First-principles data

## ditantalum pentoxide (#59), (001) biaxial strain, ε = -3%
PET-OMat-S (machine-learned potential) results
strain energy E_s: 37.31 meV atom⁻¹
mean in-plane normal stress in the tension-positive convention: -13.72 GPa

## Ta2Fe (P-3m1), at 2.5 GPa
DFT-r2SCAN results
computed band gap E_g: 0.00 eV

## Sc2ZnAl3 (R-3m)
PET-OMat-S (machine-learned potential) results
bulk modulus B: 84 GPa

## cristobalite-type boron orthophosphate (#82), at 12 GPa
PET-OMAD-S (machine-learned potential) results
bulk modulus B: 101 GPa
measured: BPO4 (I-4): bulk modulus = 56 GPa (powder, high-pressure X-ray diffraction)

## MgCd2HgSe4 (#156)
DFT-r2SCAN results
average electron effective mass: 0.09 m₀

## In2Ga3AsP4 (R3m)
PBE0 results
computed band gap E_g: 1.70 eV

## CsCl-type PdIn, (111) biaxial strain, ε = +1%
PET-MAD-S 1.6 (machine-learned potential) results
strain energy E_s: 2.140 meV atom⁻¹
mean in-plane normal stress in the tension-positive convention: 1.967 GPa

## BaSr2MgSi2O8 (P-3m1)
PBEsol+U results
volume per atom: 13.0 Å3/atom